## pyrite-type P₂Si
rSCAN results
volume: 15.6 Å³ per atom
observed: volume = 15.36 Å³/atom (diffraction)

## NiO₄PRb (Pna2₁, no. 33)
PBE+U results
volume: 15.9 Å³ per atom

## AuInMnNi (P4/nmm, no. 129)
DFT-LDA results
remark: doubtful: it includes the strain energy of another functional's geometry
energy relative to the F-43m order: 4.177 meV/atom

## C (P4₃2₁2, no. 96)
Tersoff (force field) results
bulk modulus: 265 GPa
observed: C (diamond, Fd-3m): bulk modulus = 443 GPa (polycrystal, CVD diamond)

## AlGa₂InP₄ (R3m, no. 160)
DFT (PBEsol) results
volume: 21.5 Å³ per atom

## CdAg (Pm-3m), on the lattice of MgAg
PET-MAD-S 1.6 (machine-learned potential) results
bulk modulus: 94 GPa

## Co3TlN (Pm-3m)
DFT (PBE) results
calculated band gap: 0.00 eV

## Hf3TaN4 (R-3m)
PET-OMat-S (machine-learned potential) results
formation energy: -1.59 eV per atom

## CdF₄Zn (Cmmm, no. 65)
DFT-LDA results
lattice constant a: 6.857 Å
lattice constant b: 6.889 Å
lattice constant c: 3.261 Å
density: 5.472 g/cm³
mean distance to the nearest neighbour: 2.031 Å

## GeN₂OSi (Cc, no. 9), under biaxial strain of -1.5% in the (001) plane
PBE0@PBE results
calculated band gap: 6.08 eV

## L12 AlCu₃
DFT (PBEsol) results
bulk modulus: 153 GPa

## Ga2AlPAs2 (P3m1), +1.5% biaxial strain in the (11-20) plane
DFT-LDA results
hole mass (harmonic mean over directions): 0.125 m_e
energy relative to the unstrained cell: 5.016 meV/atom
mean in-plane stress, positive in tension: 2.456 GPa